Calculations on Lu2Zr2O7 in C2/m with PBEsol ΔSCF, scaled to measurement yield an est. first 4f-to-5d transition energy of Ce(III) in absorption of 3.34 eV.
Experiment gives the (110) surface of Ta (Im-3m) a work function of 4.8 eV (single crystal, (110) face, linear temperature fit extrapolated to 0 K, thermionic emission). Calculations on the (1 1 0) surface of tantalum metal (Ta) in Im-3m, no. 229 with r2SCAN yield a WF of 4.8 eV.
Calculations on TaYN3 in P21/c, no. 14 with r2SCAN yield a volume of 13 Å³ per atom.
Calculations on Zr_i in PZT 50/50 (Pb2ZrTiO6) in I4mm, no. 107 with the study of a defect in HSE06 (with r2SCAN's lattice and size correction) yield a deepest defect level from the nearest band edge (HSE06) of 0.66 eV.
With r2SCAN, we obtain for LaNiBi2 in P4/nmm a density ρ of 9.70 g/cm³, an E_compound − E_competing phases of 33 meV/atom, a cohesive energy per atom of 3.91 eV atom⁻¹ and a density of states at the Fermi energy of 0.73 per eV per atom.
Calculations on lanthanum lutetium oxide (LaLuO3) in Pnma, no. 62 with HSE06 yield a ΔH_f of -3.6 eV atom⁻¹.
Calculations on the (2 1 1) surface of Ga2Mg4Y in P42/mnm, no. 136 with r2SCAN yield a non-dissociative N2 adsorption energy with the r2SCAN functional of -0.87 eV.
Calculations on the (3 3 1) surface of Os2ZrHf in Fm-3m, no. 225 with r2SCAN yield a surface energy of 2.9 J/m2.
Calculations on the (1 0 1) surface of In2Mg4N in I41/amd, no. 141 with r2SCAN yield a surface energy of 0.9 J/m2.
Calculations on MnAgF4 in P21/c, no. 14 with r2SCAN+U yield a compression modulus of 60 GPa.
Calculations on AgSbTeO6 in P-31c, no. 163 with r2SCAN yield a compression modulus of 84 GPa.
Experimentally, NiSi3P4 (I-42m) has a volume of 17.22 Å³/atom (diffraction). Calculations on NiSi3P4 in I-42m, no. 121 with r2SCAN yield a volume of 17 Å³ per atom.
When AlAs (F-43m) is measured, the band gap is 2.2 eV (zinc blende, 300 K). With r2SCANh, we obtain for zinc-blende aluminum arsenide in F-43m, no. 216 a calculated E_gap of 2.3 eV.
When CaSO4 (Cmcm) is measured, the shear modulus is 29.3 GPa (anhydrite, 298 K, Voigt-Reuss-Hill average) and the Young's modulus is 79 GPa (anhydrite). Calculations on anhydrite (CaSO4) in Cmcm with r2SCAN yield a G of 34 GPa and a Young's modulus E of 87 GPa.
Calculations on CuNb in Cmcm, no. 63 with r2SCAN+rVV10 yield an elongation of the Wulff shape of 1.02, an equilibrium crystal shape (ECS) flatness of 1.08, a fraction of the Wulff shape covered by the predominant {hkl} family of 24 %, a surface energy weighted by Wulff facet area fractions of 2.504 J/m2, an E_form (5 nm NP) of 0.347 eV atom⁻¹ and an ECS sphericity of 0.97.
With r2SCAN+rVV10, we obtain for the (1 1 1) surface of AuCa in Cmcm, no. 63 a surface energy of 0.8 J/m2.